First-principles data

antiperovskite Co3SnC [Pm-3m], under biaxial strain of -2.4% in the (001) plane by PBEsol → magnetization M 0.24 μB/atom
rhombohedral silver hydrogen difluoride [R-3m] by r2SCANh → calculated direct gap Eg,dir 2.922 eV
CuInBr4 [R-3m] by PBEsol → ρ_calc 5.193 g/cm³, mean NN distance 2.360 Å, lattice parameter a 5.687 Å, c 17.05 Å, mean radius of the first coordination shell around the bromine site 3.059 Å
tetragonal MgCdSe2 [I-42d] by PBEsol → elastic stiffness c33 62.37 GPa, elastic stiffness c44 21.87 GPa
PdAu [R-3m], -1.2% uniaxial strain along [1-100] by PBE → lattice parameter a 2.861 Å, c 14.01 Å, ρ_calc 15.08 g/cm³, mean NN distance 2.861 Å, shortest center-to-vertex distance in the Pd coordination polyhedron 2.861 Å, distance from palladium to the furthest atom in its first coordination sphere 2.902 Å
trigonal zirconium(IV) selenide [P-3m1], uniaxial strain ∥ [1-100]: -1% by HSE06 (remark: doubtful: the step to a band edge, which was taken from another method's bands, may not hold here) → calculated direct gap Eg,dir 1.633 eV [expt.: unstrained ZrSe2 (P-3m1): smallest direct gap 1.61 eV]
trigonal Si8Ge3C3Sn2 [P3m1], +2% strain along [0001], no Poisson relaxation by r2SCAN → DOS within ~0.4 eV of EF 0.180 states/eV per atom, E(ε) − E(0) 5.371 meV per atom, tension-positive uniaxial stress 4.465 GPa
tetragonal Mg2PdAg [P4/mmm], (110) biaxial strain, ε∥ = +3.6%, ε⊥ = 0 by PET-OMat-S (machine-learned potential) (remark: without LO-TO splitting) → highest-frequency Γ mode without LO–TO splitting 239 cm-1
trigonal Ga4Se3S [P3m1], under biaxial strain of +2% in the (0001) plane by PET-OMat-S+D3(BJ) (machine-learned potential) → E(ε) − E(0) 6.590 meV per atom, average in-plane stress (tensile positive) 2.148 GPa
tetragonal CoPdNi2 [I4/mmm] by SCAN → calculated bandgap energy 0.00 eV
orthorhombic Li5PS4Cl2 [Amm2], under biaxial strain of +0.5% in the (001) plane by HSE06@PBE → calculated bandgap energy 3.93 eV
indium(II) telluride, ultrathin sheet, using the InSe cell parameters by PBE → ionization potential (IP) 4.99 eV